First-principles data

* C10H6Se2 (P-1, triclinic), at 1.5 GPa: r2SCAN+D3(BJ) calculated minimum vertical band gap 2.253 eV
* TiPtPb (F-43m): AM05 calculated minimum vertical band gap 1.346 eV
* Sr2CaCl6 (Immm, orthorhombic): r2SCAN0 calculated minimum vertical band gap 7.626 eV
* Ga4Al2AsSb5 (C2, monoclinic), (001) plane strained biaxially by -0.5%: r²SCAN calculated minimum vertical band gap 0.832 eV
* C6H10F6N2Si (P2/c, monoclinic), at 8 GPa: DD-r2SCANH calculated minimum vertical band gap 6.773 eV
* BNT (R3, rhombohedral), (0001) plane strained biaxially by +2.4%: mBJ calculated minimum vertical band gap 3.445 eV [observed: unstrained Bi0.5Na0.5TiO3 (rhombohedral perovskite, R3c): band gap = 3.3 eV]
* ordered LiSrAs0.75P0.25 (Pm, monoclinic), at 1 GPa: HSE calculated minimum vertical band gap 1.727 eV, hole effective mass m_h* harmonically averaged over directions 0.329 m0
* ordered ZnS0.25Se0.75 (Pmn2_1, orthorhombic): LAK calculated minimum vertical band gap 2.595 eV
* Sc3InO6 (R3, rhombohedral): TM calculated minimum vertical band gap 4.018 eV
* indium mononitride (P4_2/mnm, tetragonal), under biaxial strain of -1.5% in the (001) plane, other dimensions fixed: SCAN calculated minimum vertical band gap 0.205 eV [observed: unstrained InN (P63mc): band gap = 0.67 eV]
* Fr3K2AgSbP (R3m): HSE calculated minimum vertical band gap 1.591 eV
* h-tungstia (P6/mmm, hexagonal), (11-20) plane strained biaxially by +1%: LAK calculated minimum vertical band gap 1.962 eV [observed: unstrained WO3 (P21/c): smallest direct gap = 3.5 eV (direct optical gap, photoelectrochemical)]
* Cu2ZnSiSe4 (Pmn21): HSE calculated minimum vertical band gap 1.715 eV, median photon energy hν for optical transitions 6.089 eV [observed: smallest direct gap = 2.35 eV (wurtz-stannite, 300 K)]
* ordered PtGeTe0.5Se0.5 (P2_1, monoclinic), under uniaxial strain of -2% in the [010] direction: GW (G0W0@HSE06) calculated minimum vertical band gap 1.517 eV
* Pb3GeS2Se2 (Cmmm, orthorhombic): DFT-LDA (remark: doubtful: the gap is so narrow that the bands may be crossed or inverted) calculated minimum vertical band gap 0.043 eV
* CaLaBiZrO6 (R3): r2SCANh calculated minimum vertical band gap 4.640 eV, median photon energy hν for optical transitions 8.583 eV
* C4H6N6O3 (C2/c), -2.4% biaxial strain in the (001) plane: HSE06+D3 calculated minimum vertical band gap 3.225 eV
* NaGaTe2 (P-4m2, tetragonal), at the lattice parameters of AgGaTe2: B1WC calculated minimum vertical band gap 1.364 eV, median photon energy hν for optical transitions 5.508 eV
* ordered GeMg1.5Zn0.5O3 (P4mm, tetragonal): HSE calculated minimum vertical band gap 3.076 eV
* LaY2O4I (P4/mmm, tetragonal): GW (G0W0@r2SCAN) calculated minimum vertical band gap 3.215 eV
* CdGe2Br6 (C2/m, monoclinic): r2SCAN+rVV10 calculated minimum vertical band gap 2.858 eV
* C4HN5 (P2_1/c, monoclinic), +1.5% axial strain along [100] at fixed cross-section: GW (G0W0@PBEsol) calculated minimum vertical band gap 6.692 eV
* CsPbCoH6 (Cm, monoclinic): r2SCANh calculated minimum vertical band gap 2.854 eV
* Ba2Ca4TiO8 (I4/mmm), on the lattice of Ba2Sr4TiO8: WC calculated minimum vertical band gap 2.628 eV
* In2Al4As5Sb (P3m1, trigonal), at 4 GPa: B3PW91 calculated minimum vertical band gap 1.745 eV
* 1:2 ordered perovskite barium magnesium tantalum oxide: HSE calculated minimum vertical band gap 5.110 eV
* C16H11BrO (P2_1/c, monoclinic): r2SCAN+D3(BJ)-ATM calculated minimum vertical band gap 2.090 eV
* C10H8Cl2F2N2Pt (P-1, triclinic): HSE06+D3(BJ) calculated minimum vertical band gap 3.749 eV
* stannite-type Cu2ZnSiTe4: HSE calculated minimum vertical band gap 1.172 eV [observed: band gap = 1.47 eV (tetragonal)]
* dolomite-type Mg0.5Cd0.5CO3 (R-3, rhombohedral): HSE calculated minimum vertical band gap 6.465 eV
* Mg2AgF5 (Cmcm): HSE calculated minimum vertical band gap 4.330 eV
* tetragonal zircon bismuth vanadium tetraoxide, +2.25% axial strain along [001] at fixed cross-section: HSEsol calculated minimum vertical band gap 3.862 eV